Computed values

At the SevenNet-l3i5 (machine-learned potential) level, Ge3S2Se (space group No. 123) shows a V/N of 21.2 A^3/atom.
According to vdW-DF2, hexagonal-diamond germanium (space group No. 194) has a V/N of 26.4 A^3/atom. When Ge (Fd-3m) is measured, the volume is 22.64 Å³/atom (298 K, diffraction).
At the r2SCAN+D3(BJ) level, Ca2AsPS6 (space group No. 146) shows a V/N of 24.2 A^3/atom.
At the HSE06 level, cubic mercury(II) telluride (space group No. 216) shows a V/N of 35.4 A^3/atom. In experiments on it, the volume is 34.01 Å³/atom (diffraction).